- LaY2In (P4/mmm): PBEsol formation energy -0.29 eV per atom
- AgLa₂Si₃ (P6̄m2, hexagonal): PBEsol (remark: without LO-TO splitting) highest zone-center phonon 329 cm⁻¹
- AgPd₂Sn (P4/mmm, tetragonal): HSE06 (remark: doubtful) mean Fermi velocity 9.311 10⁵ m/s
- Ba₂HfO₆Sc (Fm3̄m, cubic): WC calculated band gap 0.00 eV
- ordered In₀.₆Ga₀.₄P₀.₆As₀.₄ (Imm2, orthorhombic), biaxially strained by +2% in the (001) plane, cell otherwise fixed: PBEsol lowest optical phonon at the zone centre (negative if imaginary) 49.78 cm⁻¹
- ordered Cd₀.₆Hg₀.₄Se (R3m, rhombohedral), biaxially strained by +0.5% in the (101̄0) plane: PBEsol (remark: without LO-TO splitting) highest zone-center phonon 187 cm⁻¹
- K2NiF4-type Ca2SiO4 (I4/mmm), +1.6% uniaxial strain along [110]: MACE-MPA-0+D3(BJ) (machine-learned potential) volume 10.8 Å³ per atom; vs experimental value: unstrained Ca2SiO4 (P21/c): volume 14.02 Å³/atom (298 K, diffraction)
- AuBi (Cmcm): BEEF-vdW lowest optical phonon at the zone centre (negative if imaginary) 38.31 cm⁻¹
- C₃NbTa₅ (Cm, monoclinic): PBEsol bulk modulus 280 GPa
- Mg3GeN (Pm-3m): TM volume 15.0 Å³ per atom
- MgCu2Ga (P4/mmm), +2.4% shear strain between [100] and [001]: r²SCAN-L density of states within about 0.2 eV of the Fermi level 0.276 states/eV per atom, mean Fermi velocity 10.63 10⁵ m/s, energy relative to the unstrained cell 1.709 meV/atom, shear stress 1.422 GPa
- GaRhSc (P6̄m2, hexagonal): PET-MAD-S 1.6 (machine-learned potential) shear modulus (Hill average) 40.34 GPa, Young's modulus (Hill average) 109.0 GPa, elastic constant C11 221.2 GPa, elastic constant C12 159.7 GPa, elastic constant C13 53.65 GPa, elastic constant C33 167.0 GPa
- GaHfZr (P6₃/mmc, hexagonal): WC calculated band gap 0.00 eV
- NiRhV₆ (Pm3̄, cubic): vdW-DF-cx density of states within about 0.2 eV of the Fermi level 1.029 states/eV per atom
- CdF₆Rh (R3̄, rhombohedral), keeping the HgRhF₆ lattice: PBEsol magnetic moment 0.12 μB per atom
- CaCr₄MnSe₈ (F4̄3m, cubic): r²SCAN+rVV10 largest spin moment on one atom 4.472 μB
- GaAlAsBi (Pmc21): PET-OMAD-S (machine-learned potential) volume 27.0 Å³ per atom
- wurtzite MgSe (P63mc), +1.2% biaxial strain in the (11-20) plane: r2SCAN volume 26.5 Å³ per atom
- FeNb₂Ti₂V (C2/m, monoclinic): HSE06 formation energy 0.19 eV per atom
- ordered Cd₀.₂₅Zn₀.₇₅Te (P4̄m2, tetragonal), biaxially strained by -1.6% in the (001) plane: r2SCAN volume 29.7 Å³ per atom
- Ni₄Sb₄Ti₂Zr (I4̄2m, tetragonal): HSE06 highest zone-centre vibration of the computed cell 275.9 cm⁻¹
- Be₂Cu (Fd3̄m, cubic): r2SCAN density of states within about 0.2 eV of the Fermi level 0.145 states/eV per atom, Drude plasma energy (mean over directions) 5.853 eV, resistivity times mean free path, ρλ (mean over directions) 13.51 10⁻¹⁶ Ω m²
- AlInMgSe₄ (Imma, orthorhombic): HSE06 hole mass (harmonic mean over directions) 0.659 m_e, energy of mixing from MgAl2Se4 and MgIn2Se4 in the Fd-3m structure 14.09 meV/atom
- AsMgPSi (I2₁2₁2₁, orthorhombic): r2SCAN transverse speed of sound in a polycrystal 3.442 km/s, elastic Debye temperature 407.9 K